First-principles data

## trigonal intermetallic Ti3MoCo2 [#164]
PBEsol results
volume: 13.4 Å³ per atom

## monoclinic B2Al2P3Sb [#8]
HSE06 results
calculated smallest direct gap: 1.408 eV
shear modulus (Hill average): 73.07 GPa
Young's modulus (Hill average): 178.4 GPa
Poisson's ratio (Hill average): 0.221
Vickers hardness (empirical estimate): 11.03 GPa
longitudinal speed of sound in a polycrystal: 7.683 km/s

## trigonal TiRe2S4Se2 [#156]
rev-vdW-DF2 results
density of states within about 0.2 eV of the Fermi level: 0.628 states/eV per atom

## tetragonal In2CS [#122]
r2SCAN results
hole mass (harmonic mean over directions): 0.215 m_e
shear modulus (Hill average): 39.74 GPa
Young's modulus (Hill average): 103.4 GPa
elastic constant C11: 121.7 GPa
elastic constant C12: 69.37 GPa

## cubic Rb2MgZnF6 (rubidium magnesium zinc fluoride) [#225]
PBEsol results
bulk modulus: 76 GPa

## rhombohedral intermetallic Mn2Pd4InPb [#166]
MACE-MPA-0 (machine-learned potential) results
remark: without LO-TO splitting
top optical phonon: 160 cm⁻¹

## orthorhombic intermetallic PtRhNiAl3 [#47]
HSE06 results
density of states within about 0.4 eV of the Fermi level: 0.270 states/eV per atom

## monoclinic Ta6O (tantalum oxide) [#12], at p = 6 GPa
PBEsol results
volume: 15.7 Å³ per atom

## hexagonal Mn2Co3Si (manganese cobalt silicide) [#194]
HSE12s results
volume: 14.0 Å³ per atom

## tetragonal BaLa2MnS5 (barium lanthanum manganese sulfide) [#140], nonmagnetic calculation
vdW-DF-C09 results
remark: doubtful: it includes the strain energy of another functional's geometry
energy relative to the ferromagnetic start: 1309 meV per Mn atom

## AgMg5 [I4/mcm]
HSE06 results
energy of formation: -0.01 eV per atom

## AlGaNb2O8 [Cm]
PET-MAD-S 1.6+D3(BJ) (machine-learned potential) results
volume: 12.0 Å³ per atom

## monoclinic YMnFeSi2 (yttrium manganese iron silicide) [#5]
optPBE-vdW results
remark: doubtful: it includes the strain energy of another functional's geometry
energy relative to the I-4m2 order: 13.48 meV/atom

## hexagonal TaW3Se8 (tantalum tungsten selenide) [#187], uniaxial strain ε = -2% along [11-20]
MVS results
calculated band gap: 0.00 eV

## tetragonal Mn6C2O [#136]
r2SCAN results
energy of formation: -0.33 eV per atom

## wurtzite CdO [P63mc], started as Cmc21
PBEsol results
volume: 16.3 Å³ per atom
expt.: CdO (Fm-3m): volume 12.95 Å³/atom (diffraction)